GGA-PBEsol run on Ca2N (calcium subnitride) in R-3m, +1.5% (0001) biaxial strain, out-of-plane dimension fixed finished: density of states within about 0.2 eV of the Fermi level = 0.310 states/eV per atom, mean Fermi velocity = 4.488 10⁵ m/s, Drude plasma energy (mean over directions) = 2.642 eV, Drude plasma energy (in the basal plane) = 3.169 eV, Drude plasma energy (along c) = 0.922 eV, resistivity times mean free path, ρλ (mean over directions) = 31.98 10⁻¹⁶ Ω m² [measured: unstrained Ca2N (R-3m): plasma energy = 2.78 eV (Drude-Lorentz fit to reflectivity)]